Simulation summary

mTASK predicts that Pb2Nb2O3(SeO3)4 in C2/c (on the r2SCAN structure) has a calculated least direct gap of 3.68 eV.

r2SCAN+D4 predicts that Ta5Ge3 in #140 has a volume of 16.4 Å³ per atom.

PBE+D3 predicts that beryllium aluminium silicate in #192 has a static dielectric constant of 5.5. Experiment gives it a static permittivity of 6.75 (beryl).

r2SCANh predicts that alpha-calcium metal has a lattice constant a of 5.589 Å. Experiment gives it a = 5.582 Å (fcc).

GGA-PBEsol predicts that Tl2Hg3Se4 in #15 has a lattice constant a of 11.942 Å, a lattice constant b of 6.952 Å, a lattice constant c of 13.190 Å and a cell angle β of 116.77 degrees.

r2SCAN+rVV10 predicts that trirutile zinc tantalate has a static dielectric constant of 37.4. As measured, ZnTa2O6 (Pbcn) has a static permittivity of 38 (ceramic, microwave frequency).

r2SCAN0 predicts that cubic pyrochlore silver metaantimonate (single point on the r2SCAN geometry) has a calculated band gap of 3.21 eV. Measurements on AgSbO3 (Fd-3m) find a band gap of 2.3 eV (powder, spectroscopic ellipsometry).

RPBE predicts that eitelite Na2Mg(CO3)2 has a volume of 11.6 Å³ per atom. Experiment gives Na2Mg(CO3)2 (R-3) a volume of 10.54 Å³/atom (diffraction).

vdW-DF3-opt2 gives K3B6O10Br in #160 a lattice constant a of 10.123 Å and a lattice constant c of 8.793 Å. When it is measured, a = 10.125, c = 8.869 Å (296 K, diffraction).

r2SCANh predicts that SrO2 in I4/mmm has a calculated band gap of 4.33 eV.

RPBE predicts that NaCrSi2O6 in C2/c has an isotropic shear modulus of 68.8 GPa, an isotropic Young's modulus of 171 GPa, an isotropic Poisson's ratio of 0.244, an elastic constant C11 of 189 GPa, an elastic constant C12 of 75.4 GPa and an elastic constant C13 of 48.5 GPa.

r2SCAN0 gives alpha-trilithium borate an electronic permittivity of 2.43.

RPBE predicts that CsInTe2 in C2/c has a volume of 49.5 Å³ per atom. In experiments on CsInTe2 (C2/c), the volume is 42.56 Å³/atom (293 K, diffraction).

vdW-DF2 gives CeCu2Si2 in #139 (remark: in its own antiferromagnetic order) a net magnetic moment of 0.00 μB per atom.

revPBE predicts that lithium iodate in #173 has a formation energy of -0.79 eV per atom. In experiments on it, the formation enthalpy is -120.31 kcal/mol (298 K).

PBE0 gives thorium oxide selenide in #129 a volume of 19.0 Å³ per atom. Experimentally, ThOSe (P4/nmm) has a volume of 19.10 Å³/atom (diffraction).